DFT results

| Crystal | Space group | Case | Method | Remark | Result | lab value |
|---|---|---|---|---|---|---|
| HfPbSc2O6 | R3 | - | SevenNet-0 (machine-learned potential) | - | elastic constant C44 50.10 GPa; Poisson's ratio (Voigt–Reuss–Hill average) 0.321; isotropic aggregate VP 5.444 km/s; transverse acoustic velocity vT in polycrystalline form 2.794 km/s; θD from elastic constants 392.8 K | - |
| NiZnSc4Mg4 | Cmmm | - | DFT (r2SCAN) | - | volume 20.7 Å³/atom | - |
| V2Sr3O8 | R-3m | - | r2SCAN+D3(BJ)-ATM | - | volume 13.9 Å³/atom | volume 14.10 Å³/atom (diffraction) |
| coesite (SiO2) | - | -1% biaxial strain parallel to (010) | DFT (r2SCAN) | without LO-TO splitting | top zone-centre optical mode 1235 cm^-1 | unstrained SiO2 (P42/mnm): highest zone-centre phonon 966.2 cm⁻¹ (Raman) |
| AuSr2P | Fm-3m | - | SOGGA | without LO-TO splitting | top zone-centre optical mode 160 cm^-1 | - |
| CuAuAgIn | I-4m2 | on the lattice of PdAuAgIn | HISS | - | DOS within ~0.2 eV of EF 0.223 states/eV per atom; mean magnitude of the group velocity on the Fermi surface 16.06 10⁵ m/s | - |
| BaSiF6 | R-3m | - | DFT (PBEsol) | without LO-TO splitting | top zone-centre optical mode 709 cm^-1 | - |
| Ga3Ni2Co | P4/mmm | at a pressure of 6 GPa | DFT (r2SCAN) | - | lowest zone-centre optic mode frequency (negative when imaginary) 117.9 cm^-1 | - |
| CaBa3Se4 | Cmmm | - | DFT (r2SCAN) | - | heat of formation -2.33 eV per atom | - |
| PtZrF6 | R-3 | - | DFT (PBEsol) | - | heat of formation -2.42 eV per atom | - |
| Cu2GeSe2Te | Imm2 | - | GAM | - | DOS within ~0.2 eV of EF 0.071 states/eV per atom | - |
| GaV2 | I4/mmm | same cell size and shape as V2Al | DFT (PBEsol) | - | ρab (phonon-limited, 300 K) 19.70 micro-ohm cm; c-axis ρe-ph at 300 K 123.5 micro-ohm cm; λe-ph 0.393; electron mean free path (EMFP) at 300 K 3.937 nm | - |
| TiNbSiGe | Pmm2 | - | AM05 | doubtful | DOS within ~0.2 eV of EF 0.589 states/eV per atom; mean magnitude of the group velocity on the Fermi surface 4.634 10⁵ m/s | - |
| AlTa3B8 | P6/mmm | - | hybrid DFT (HSE06) | - | volume 9.0 Å³/atom | - |
| SnGeSi | P3m1 | - | DFT (PBEsol) | - | lowest zone-centre optic mode frequency (negative when imaginary) 32.71 cm^-1 | - |
| Nb4Mo | I4/m | - | OFR2 | - | DOS within ~0.2 eV of EF 1.148 states/eV per atom | - |
| CuRbO | Cmcm | - | TASK | - | calculated bandgap energy 2.38 eV | - |
| K2O | Pnma | - | DFT (PBEsol) | - | heat of formation -1.03 eV per atom | K2O (antifluorite, Fm-3m): formation enthalpy -363.2 kJ/mol (298 K) |
| CdAg2GeS4 | I-42m | - | hybrid DFT (HSE06) | - | calculated bandgap energy 1.68 eV | CdAg2GeS4 (orthorhombic): band gap 2.32 eV |
| GaMoHf | I4mm | - | vdW-DF3-opt2 | - | DOS within ~0.2 eV of EF 0.990 states/eV per atom; mean magnitude of the group velocity on the Fermi surface 2.448 10⁵ m/s | - |
| WMoTa10 | C2/m | - | hybrid DFT (HSE06) | - | heat of formation -0.04 eV per atom | - |
| Cs4AuAgAs2 | C2/m | - | AM05 | - | hole effective mass (harmonic mean over directions) 0.989 mₑ | - |
| ZnSr2O2Br2 | C2/m | - | MACE-MPA-0 (machine-learned potential) | - | Voigt–Reuss–Hill shear modulus 18.26 GPa; Young's modulus (Voigt–Reuss–Hill average) 47.82 GPa; Poisson's ratio (Voigt–Reuss–Hill average) 0.310; isotropic aggregate VP 3.800 km/s; transverse acoustic velocity vT in polycrystalline form 1.996 km/s; θD from elastic constants 235.8 K | - |
| AlMo2NbC2 | P6_3/mmc | - | WC | - | DOS within ~0.4 eV of EF 0.527 states/eV per atom | - |